First-principles data

| formula | space group | system | method | remark | result | experiment |
|---|---|---|---|---|---|---|
| PbBr2 | Pnma, No. 62 | 2D form, 2 layers | rev-vdW-DF2 | - | mean nearest-neighbour (NN) spacing 3.048 Å; thickness t measured between outermost atomic centres 9.942 Å; average layer spacing d_avg 6.539 Å | - |
| TlAg3Se2 | C2/m | - | LAK | - | formation energy per atom -0.28 eV atom⁻¹ | TlAg3Se2 (phase not stated): formation enthalpy -116.8 kJ/mol (298 K, EMF) |
| W5Mo2(110) slab | C2/m, No. 12 | 4.3 Å film | DFT-PBEsol | - | workfunction 4.60 eV | - |
| CrFeCoZn | F-43m, No. 216 | - | DFT (LDA) | doubtful: it includes the strain energy of another functional's geometry | formation energy per atom 0.29 eV atom⁻¹ | - |
| ScAuGe(110) slab | F-43m, No. 216 | 6.7 Å film | DFT-PBE | - | calculated band gap 0.00 eV | - |
| LiI | Fm-3m | (110) surface, 8.5 Å film | DFT-r2SCAN | - | E_vac − E_VBM 6.23 eV | LiI (Fm-3m): ionisation energy 7.3 eV (photoemission threshold) |
| Al3As2Sb | P3m1 | Sn substituting for As (site 1 of 2), 1 in 8 | DFT-PBE | - | calculated max. energy gap near E_F 0.438 eV; calculated energy gap between occupied and unoccupied states 0.000 eV | - |
| ZrSSe | P3m1, No. 156 | 2D form, 2 layers | HSE06@PBE | - | calculated band gap 1.40 eV | bulk ZrSSe (alloy, P-3m1): band gap 1.32 eV (optical absorption) |
| NaYF4 | R-3m, No. 166 | substitutional O impurity at the F site (O_F) (10-fold site), 25% O | DFT-PBEsol | - | total spin moment m_s of the cell 1 Bohr magnetons; largest single-site spin moment (m_max) 0.775 Bohr magnetons | - |
| Pt | Fm-3m, No. 225 | - | DFT-PBEsol | doubtful | near-Fermi-level density of states (DOS, window half-width ≈ 0.4 eV) 1.494 states/eV per atom | - |
| Mg2CdZnS4 | R-3m | - | DFT-PBEsol | - | calculated max. energy gap near E_F 1.234 eV; calculated energy gap between occupied and unoccupied states 1.234 eV | - |
| CuBiOTe(100) slab | P4/nmm, No. 129 | 4.1 Å film | DFT-PBE | - | mean nearest-neighbour (NN) spacing 2.289 Å; film thickness (nucleus to nucleus) 2.484 Å; smallest interatomic separation 2.123 Å | - |
| In2NAs(11-20) slab | P3m1, No. 156 | 3.9 Å film | DFT-PBEsol | - | E_vac − E_VBM 5.14 eV | - |
| RuNi3N | C2/m | (010) surface, 5.9 Å film | DFT-PBE | - | near-Fermi-level density of states (DOS, window half-width ≈ 0.2 eV) 1.288 states/eV per atom | - |
| Fe3NiB2(110) slab | Fmm2, No. 42 | 7.2 Å film | DFT-PBEsol | - | mean nearest-neighbour (NN) spacing 2.029 Å; film thickness (nucleus to nucleus) 6.369 Å; smallest interatomic separation 1.904 Å | - |
| rhombohedral Bi2Se3 | - | 2D form, 2 layers | PBE+D3 | - | electron affinity (EA) 5.08 eV | - |
| ordered Zr0.5Ti0.5Si(100) slab | Pmn21, No. 31 | 7.5 Å film | DFT-PBE | - | workfunction 3.72 eV | - |
| HfO2(100) slab | P42/nmc, No. 137 | 9.0 Å film | HSE06@PBE | - | calculated band gap 4.76 eV | bulk HfO2 (monoclinic, P21/c): band gap 5.7 eV |
| EuCd2As2(0001) slab | P-3m1, No. 164 | 21.8 Å film | DFT-PBEsol | doubtful: it includes the strain energy of another functional's geometry | surface energy 0.52 J/m^2 | - |
| Ta5NbC6 | C2/m | (100) surface, 4.7 Å film | DFT-PBEsol | - | near-Fermi-level density of states (DOS, window half-width ≈ 0.2 eV) 0.676 states/eV per atom | - |
| Zr2CS MAX phase | - | - | DFT-PBE | - | average volume per atom 15.5 Å3/atom | volume 15.12 Å³/atom (diffraction) |
| wurtzite GaAs | P63mc, No. 186 | - | PBE0@PBE | - | calculated lowest direct band-gap energy E_dir 1.592 eV | GaAs (F-43m): band gap 1.43 eV (bulk) |
| 1T-TaS2 | - | 2D form, 4 layers | DFT (LDA) | - | cleavage energy E_cl 0.31 J/m^2 | - |
| Pb3SSeTe | I4mm | - | DFT-PBEsol | - | calculated band gap 0.28 eV | - |
| hexagonal ZnTe(10-10) slab | P63mc, No. 186 | 7.5 Å film | DFT-PBE | - | electron affinity (EA) 3.51 eV | ZnTe (zincblende, F-43m): electron affinity 3.53 eV |
| Li4Ag2PbBi(11-20) slab | R3m, No. 160 | 4.7 Å film | PBE+D3(BJ) | doubtful: it includes the strain energy of another functional's geometry | surface energy 0.86 J/m^2 | - |
| Al5InGa2P2As6 | Pm, No. 6 | - | RPBE+D3 | doubtful: it includes the strain energy of another functional's geometry | E_mix (ref. In3GaPAs3 and Al3GaPAs3, both Pm) 3.214 meV per atom | - |
| Ba2SnPbO6 | - | (100) thin film, about 9 Å thick, with S for the outermost O | DFT-PBEsol | - | mean nearest-neighbour (NN) spacing 2.235 Å; thickness t measured between outermost atomic centres 9.696 Å; first-neighbor distance from a substitutional site to the film's host atoms 2.347 Å | - |
| Sn2SiGe3N8 | Pm, No. 6 | - | DFT-r2SCAN | - | average distance from Ge to its 4 nearest neighbors 1.864 Å; average distance from Si to its 4 nearest neighbors 1.797 Å | - |
| LiS | P63/mmc, No. 194 | - | GW (G₀W₀@PBE) | - | calculated band gap 2.53 eV | - |
| KGdO2 | R-3m | - | DFT-r2SCAN | - | largest single-site spin moment (m_max) 6.749 Bohr magnetons | - |
| GaAl4As3Sb2 | Cm | neutral Sb-on-Al antisite (site 1 of 4), 30-atom cell, from the pure elements | DFT-PBE | doubtful | formation energy 2.08 eV | - |